DFT results

rock-salt SrO (space group Fm-3m) by LDA -> Poisson's ratio (Voigt–Reuss–Hill average) 0.246, polycrystalline longitudinal sound velocity 6.000 km s⁻¹, transverse elastic wave velocity in the polycrystal 3.483 km s⁻¹, θ<sub>D</sub> from elastic constants 454.4 K; vs experimental value: Poisson's ratio 0.235 (isotropic average of measured elastic constants), longitudinal speed of sound 5.761 km/s (240 K, Hill average of single-crystal elastic constants), transverse speed of sound 3.43 km/s (300 K, Hill average of single-crystal elastic constants), Debye temperature 437.8 K (rock salt, 298 K, from elastic constants, Hill average of single-crystal elastic constants, ultrasonic pulse)
rocksalt LiBr (space group Fm-3m) by GGA-PBEsol -> Poisson's ratio (Voigt–Reuss–Hill average) 0.229, polycrystalline longitudinal sound velocity 3.871 km s⁻¹, transverse elastic wave velocity in the polycrystal 2.294 km s⁻¹, θ<sub>D</sub> from elastic constants 279.7 K; vs experimental value: Poisson's ratio 0.255 (NaCl structure, polycrystal, 298 K, Voigt-Reuss-Hill average of single-crystal constants, from single-crystal elastic constants), longitudinal speed of sound 3.621 km/s (isotropic speed), transverse speed of sound 2.072 km/s (isotropic speed), Debye temperature 274 K (NaCl structure, from elastic constants, near 0 K)
rocksalt LiI by GGA-PBEsol -> Poisson's ratio (Voigt–Reuss–Hill average) 0.229, polycrystalline longitudinal sound velocity 3.140 km s⁻¹, transverse elastic wave velocity in the polycrystal 1.862 km s⁻¹, θ<sub>D</sub> from elastic constants 208.1 K; vs experimental value: Poisson's ratio 0.264 (single crystal, 300 K), longitudinal speed of sound 2.85 km/s (298 K), transverse speed of sound 1.608 km/s (isotropic speed), Debye temperature 200 K (from the low-temperature heat capacity)
rocksalt RbF (space group Fm-3m) by GGA-PBE -> Poisson's ratio (Voigt–Reuss–Hill average) 0.273, polycrystalline longitudinal sound velocity 3.390 km s⁻¹, transverse elastic wave velocity in the polycrystal 1.894 km s⁻¹, θ<sub>D</sub> from elastic constants 218.6 K; vs experimental value: Poisson's ratio 0.303 (rock salt, single crystal, 300 K, Hill average from single-crystal constants, ultrasonic pulse), longitudinal speed of sound 3.42 km/s (rock salt, polycrystal), transverse speed of sound 1.82 km/s (rock salt, polycrystal), Debye temperature 212 K (NaCl structure, 298 K, from elastic constants)
zincblende ZnSe by GGA-PBEsol -> Poisson's ratio (Voigt–Reuss–Hill average) 0.308, polycrystalline longitudinal sound velocity 4.405 km s⁻¹, transverse elastic wave velocity in the polycrystal 2.321 km s⁻¹, θ<sub>D</sub> from elastic constants 274.1 K; vs experimental value: Poisson's ratio 0.28 (sphalerite, CVD material), longitudinal speed of sound 4.27 km/s (298 K), transverse speed of sound 2.46 km/s, Debye temperature 271 K (zincblende, calorimetric, low-temperature limit)
A15 Ti<sub>3</sub>Pt by GGA-PBEsol -> Poisson's ratio (Voigt–Reuss–Hill average) 0.337, polycrystalline longitudinal sound velocity 5.303 km s⁻¹, transverse elastic wave velocity in the polycrystal 2.628 km s⁻¹, θ<sub>D</sub> from elastic constants 352.9 K
wurtzite BP, +0.8% biaxial strain in the (11-20) plane by GGA-PBEsol -> Poisson's ratio (Voigt–Reuss–Hill average) 0.125, polycrystalline longitudinal sound velocity 11.25 km s⁻¹, transverse elastic wave velocity in the polycrystal 7.365 km s⁻¹, θ<sub>D</sub> from elastic constants 1058 K; vs experimental value: unstrained BP (F-43m): Poisson's ratio 0.19, Debye temperature 985 K
LiMgPdSb (space group F-43m) by GGA-PBEsol -> Poisson's ratio (Voigt–Reuss–Hill average) 0.350
half-Heusler ScNiSb (space group F-43m) by GGA-PBEsol -> Poisson's ratio (Voigt–Reuss–Hill average) 0.239, polycrystalline longitudinal sound velocity 5.571 km s⁻¹, transverse elastic wave velocity in the polycrystal 3.263 km s⁻¹, θ<sub>D</sub> from elastic constants 408.4 K
C (space group Fd-3m) by GGA-PBE -> Poisson's ratio (Voigt–Reuss–Hill average) 0.071, calculated Vickers hardness (empirical relation) 78.56 GPa, polycrystalline longitudinal sound velocity 17.93 km s⁻¹, transverse elastic wave velocity in the polycrystal 12.18 km s⁻¹, θ<sub>D</sub> from elastic constants 2216 K; vs experimental value: Poisson's ratio 0.07 (diamond, CVD), Knoop hardness 8000 kgf/mm² (diamond, natural), longitudinal speed of sound 18500 m/s (diamond), transverse speed of sound 12.3 km/s (diamond, derived from measured elastic constants), Debye temperature 1860 K (diamond, 3-layer polytype, calorimetric, fitted where Cm = half of 3R)
rock-salt CsCl (space group Fm-3m) by GGA-PBEsol -> Poisson's ratio (Voigt–Reuss–Hill average) 0.305, polycrystalline longitudinal sound velocity 2.632 km s⁻¹, transverse elastic wave velocity in the polycrystal 1.395 km s⁻¹, θ<sub>D</sub> from elastic constants 134.7 K; vs experimental value: CsCl (CsCl structure, Pm-3m): longitudinal speed of sound 2.839 km/s (polycrystal, derived from elastic constants and density, VRH average); CsCl (CsCl type, Pm-3m): transverse speed of sound 1.586 km/s (298 K, Hill average from single-crystal constants, ultrasonic pulse); CsCl (Pm-3m): Poisson's ratio 0.27, Debye temperature 166 K
zincblende CdTe, +2.4% biaxial strain in the (001) plane by GGA-PBEsol -> Poisson's ratio (Voigt–Reuss–Hill average) 0.337, polycrystalline longitudinal sound velocity 3.152 km s⁻¹, transverse elastic wave velocity in the polycrystal 1.563 km s⁻¹, θ<sub>D</sub> from elastic constants 160.2 K; vs experimental value: unstrained CdTe (F-43m): Debye temperature 160 K (calorimetric, limit T to 0 K); unstrained CdTe (zincblende, F-43m): Poisson's ratio 0.41, longitudinal speed of sound 3.4 km/s (300 K), transverse speed of sound 1.7 km/s (300 K)
rocksalt CaO (space group Fm-3m) by LDA -> Poisson's ratio (Voigt–Reuss–Hill average) 0.225, polycrystalline longitudinal sound velocity 8.293 km s⁻¹, transverse elastic wave velocity in the polycrystal 4.940 km s⁻¹, θ<sub>D</sub> from elastic constants 691.2 K; vs experimental value: Poisson's ratio 0.21 (300 K, isotropic average from elastic moduli), longitudinal speed of sound 8.155 km/s (rock salt, 298 K, Hill average of single-crystal constants, ultrasonic pulse), transverse speed of sound 4.932 km/s (rock salt, 298 K, Hill average of single-crystal constants, ultrasonic pulse), Debye temperature 680 K
cubic SrF2 (space group Fm-3m), at 12 GPa by GGA-PBEsol -> Poisson's ratio (Voigt–Reuss–Hill average) 0.360, polycrystalline longitudinal sound velocity 5.988 km s⁻¹, transverse elastic wave velocity in the polycrystal 2.803 km s⁻¹, θ<sub>D</sub> from elastic constants 389.3 K; vs experimental value: SrF2 (cubic, Fm-3m) at ambient pressure: Poisson's ratio 0.29 (293 K, polycrystal average from single-crystal data), Debye temperature 378 K (single crystal); SrF2 (fluorite, Fm-3m) at ambient pressure: longitudinal speed of sound 5.248 km/s (295 K, Hill average of single-crystal constants, ultrasonic pulse), transverse speed of sound 2.92 km/s
antiperovskite Sc<sub>3</sub>AlC by GGA-PBEsol -> Poisson's ratio (Voigt–Reuss–Hill average) 0.176, polycrystalline longitudinal sound velocity 8.317 km s⁻¹, transverse elastic wave velocity in the polycrystal 5.213 km s⁻¹, θ<sub>D</sub> from elastic constants 653.6 K
NaCl-type BaTe, +1.5% uniaxial strain along [110] by GGA-PBEsol -> Poisson's ratio (Voigt–Reuss–Hill average) 0.263, polycrystalline longitudinal sound velocity 3.247 km s⁻¹, transverse elastic wave velocity in the polycrystal 1.841 km s⁻¹, θ<sub>D</sub> from elastic constants 175.1 K
Zr<sub>3</sub>WN<sub>4</sub> (space group Pm-3m) by GGA-PBEsol -> Poisson's ratio (Voigt–Reuss–Hill average) 0.279, polycrystalline longitudinal sound velocity 7.163 km s⁻¹, transverse elastic wave velocity in the polycrystal 3.967 km s⁻¹, θ<sub>D</sub> from elastic constants 585.2 K
MgTe (space group F-43m) by PET-OMAD-S (machine-learned potential) -> Poisson's ratio (Voigt–Reuss–Hill average) 0.397, polycrystalline longitudinal sound velocity 3.728 km s⁻¹, transverse elastic wave velocity in the polycrystal 1.544 km s⁻¹, θ<sub>D</sub> from elastic constants 161.6 K
ZB GaAs, at 8 GPa by GGA-PBEsol -> Poisson's ratio (Voigt–Reuss–Hill average) 0.311, polycrystalline longitudinal sound velocity 5.341 km s⁻¹, transverse elastic wave velocity in the polycrystal 2.798 km s⁻¹, θ<sub>D</sub> from elastic constants 339.4 K; vs experimental value: GaAs (F-43m) at ambient pressure: Poisson's ratio 0.24, longitudinal speed of sound 5.24 km/s, transverse speed of sound 3.35 km/s (300 K); GaAs (zincblende, F-43m) at ambient pressure: Debye temperature 344 K (300 K)
NaCl-type SrTe by GGA-PBEsol -> Poisson's ratio (Voigt–Reuss–Hill average) 0.245, polycrystalline longitudinal sound velocity 3.621 km s⁻¹, transverse elastic wave velocity in the polycrystal 2.103 km s⁻¹, θ<sub>D</sub> from elastic constants 210.3 K
zincblende AlAs, -1.6% biaxial strain in the (110) plane by GGA-PBEsol -> Poisson's ratio (Voigt–Reuss–Hill average) 0.281, polycrystalline longitudinal sound velocity 5.914 km s⁻¹, transverse elastic wave velocity in the polycrystal 3.261 km s⁻¹, θ<sub>D</sub> from elastic constants 384.1 K; vs experimental value: unstrained AlAs (F-43m): longitudinal speed of sound 5.7 km/s (approximate, derived from GaAs/AlAs superlattice line frequencies with elastic model, along growth axis, Raman folded acoustic phonons); unstrained AlAs (sphalerite, F-43m): Debye temperature 417 K; unstrained AlAs (zincblende, F-43m): Poisson's ratio 0.26
antifluorite Li<sub>2</sub>Se (space group Fm-3m) by vdW-DF-C09 -> Poisson's ratio (Voigt–Reuss–Hill average) 0.171, polycrystalline longitudinal sound velocity 4.753 km s⁻¹, transverse elastic wave velocity in the polycrystal 2.995 km s⁻¹, θ<sub>D</sub> from elastic constants 374.2 K
rocksalt ZnO (space group Fm-3m), at 12 GPa by GGA-PBEsol -> Poisson's ratio (Voigt–Reuss–Hill average) 0.345, polycrystalline longitudinal sound velocity 6.973 km s⁻¹, transverse elastic wave velocity in the polycrystal 3.392 km s⁻¹, θ<sub>D</sub> from elastic constants 541.0 K; vs experimental value: ZnO (P63mc) at ambient pressure: Poisson's ratio 0.351 (ceramic, 298 K, 0.5% porosity), transverse speed of sound 2945 m/s, or 2.945 km/s (single crystal, thickness shear mode); ZnO (hexagonal, point group 6mm, P63mc) at ambient pressure: longitudinal speed of sound 6400 m/s (single crystal, extensional mode); ZnO (wurtzite, P63mc) at ambient pressure: Debye temperature 419.1 K (298 K, from elastic constants, Hill average of single-crystal elastic constants, ultrasonic pulse)
CsCl-type SiRu (space group Pm-3m) by GGA-PBEsol -> Poisson's ratio (Voigt–Reuss–Hill average) 0.311, polycrystalline longitudinal sound velocity 7.098 km s⁻¹, transverse elastic wave velocity in the polycrystal 3.717 km s⁻¹, θ<sub>D</sub> from elastic constants 535.8 K